First-principles data

Crystal & Space group & Case & Theory & Remark & Result & measured \\
\hline
SrIrCd4 & #51 & (001) plane strained biaxially by +1.5% & PET-MAD-S 1.6 (machine-learned potential) & - & energy relative to the unstrained cell 2.300 meV/atom; mean in-plane stress, positive in tension 1.001 GPa & - \\
Mg2ZnO3 & #12 & (010) plane strained biaxially by -3% & HSE06@PBE & - & calculated smallest direct gap 5.186 eV & - \\
MnBiS2Cl & #12 & (001) plane strained biaxially by +3% & SevenNet-0 (machine-learned potential) & - & energy relative to the unstrained cell 8.328 meV/atom; mean in-plane stress, positive in tension 1.811 GPa & - \\
TiMoN2 & #164 & - & PET-MAD-S 1.6 (machine-learned potential) & - & lowest optical phonon at the zone centre (negative if imaginary) 201.6 cm⁻¹ & - \\
WNiAl3 & I4mm & at 10 GPa & GGA-PBE & - & density of states within about 0.2 eV of the Fermi level 0.609 states/eV per atom & - \\
LaAs2FeO6 & #146 & keeping the LaSb2FeO6 lattice & GGA-PBEsol & - & largest spin moment on one atom 3.922 μB & - \\
Sn2GeSi2 & #160 & (0001) plane strained biaxially by -2% & PET-MAD-S 1.6 (machine-learned potential) & - & volume 25.7 Å³ per atom & - \\
CoNiSi & P3m1 & - & GGA-PBE & - & volume 10.9 Å³ per atom & - \\
CdZnTe2 & R3m & - & GGA-PBE & without LO-TO splitting & highest zone-center phonon 166 cm⁻¹ & - \\
cubic perovskite rubidium nickel trifluoride & - & - & SevenNet-l3i5 (machine-learned potential) & - & bulk modulus 82 GPa & - \\
K2PbO3 & Cmcm & - & GGA-PBE & - & volume 19.9 Å³ per atom & K2PbO3 (P63/mcm): volume = 15.87 Å³/atom (diffraction) \\
wurtzite cadmium monosulfide & #186 & (0001) plane strained biaxially by -0.8% & GGA-PBE & - & volume 25.9 Å³ per atom & unstrained CdS (P63mc): volume = 25.12 Å³/atom (diffraction) \\
Al2BN3 & - & two-dimensional crystal, strained +2% along both in-plane axes & PET-MAD-S 1.6 (machine-learned potential) & without LO-TO splitting & highest zone-center phonon 1070 cm⁻¹ & - \\
zircon (ZrSiO4) & - & (100) plane strained biaxially by +1% & r²SCAN & - & volume 11.1 Å³ per atom & unstrained ZrSiO4 (I41/amd): volume = 10.93 Å³/atom (diffraction) \\
TaVSe5 & P2/m & - & GGA-PBEsol & - & density of states within about 0.4 eV of the Fermi level 0.658 states/eV per atom; spin polarisation near the Fermi level 6.36 %; largest spin moment on one atom 0.738 μB & - \\
RbKAu6S4 & #8 & uniaxial strain ∥ [001]: -1.5% & GGA-PBE & - & hole mass (harmonic mean over directions) 1.520 m_e; energy relative to the unstrained cell 0.112 meV/atom; uniaxial stress, positive in tension -0.079 GPa & - \\
PdCoOSe & #160 & - & CHGNet 0.3.0 (machine-learned potential) & - & elastic constant C44 6.76 GPa; Poisson's ratio (Hill average) 0.418; longitudinal speed of sound in a polycrystal 3.225 km/s; transverse speed of sound in a polycrystal 1.209 km/s; elastic Debye temperature 166.2 K & - \\
AgAs2 & #205 & - & GGA-PBEsol & - & density of states within about 0.4 eV of the Fermi level 0.467 states/eV per atom & - \\
NiAs-type CrSb & P63/mmc & no spin & GGA-PBE & - & density of states within about 0.2 eV of the Fermi level 1.068 states/eV per atom & - \\
Ti7NiSi8 & #6 & (001) plane strained biaxially by -1.2% & SevenNet-l3i5 (machine-learned potential) & - & energy relative to the unstrained cell 3.508 meV/atom; mean in-plane stress, positive in tension -3.281 GPa & - \\
MoSTe & R3m & - & r2SCAN+D3(BJ) & - & formation energy -0.63 eV per atom & - \\
PtPdSi & P-62m & - & r2SCAN+SOC & - & calculated band gap 0.00 eV & - \\
RbLaS2 & #166 & (0001) plane strained biaxially by +2% & GGA-PBE & - & strain normal to the (0001) plane -1.454 % & - \\
Bi2SbFe3O9 & #12 & - & PBE+U & - & largest spin moment on one atom 4.240 μB & - \\
HfZr2Ta3N6 & #25 & (010) plane strained biaxially by -0.5% & GGA-PBE & - & longest distance from Ta to its first shell of neighbours 2.269 Å; strain normal to the (010) plane 0.205 % & - \\
Sr2HfNbO6 & #123 & - & MACE-MPA-0 (machine-learned potential) & - & bulk modulus 162 GPa & - \\
Al4PAs3 & #25 & keeping the Ga4PAs3 lattice & PET-MAD-S 1.6 (machine-learned potential) & - & bulk modulus 72 GPa & - \\
AgNbS3 & #161 & - & MACE-MPA-0+D3(BJ) (machine-learned potential) & - & lowest optical phonon at the zone centre (negative if imaginary) -40.33 cm⁻¹ & - \\
Cd3STe2 & #119 & (100) plane strained biaxially by +2% & PW91 & - & volume 33.2 Å³ per atom & - \\
TaW & #65 & - & GGA-PBEsol & - & formation energy -0.06 eV per atom & - \\
Ag2NiSn & #25 & - & r²SCAN & doubtful: it includes the strain energy of another functional's geometry & formation energy 0.11 eV per atom & - \\
CrAlF5 & #71 & - & GGA-PBEsol & - & volume 12.0 Å³ per atom & - \\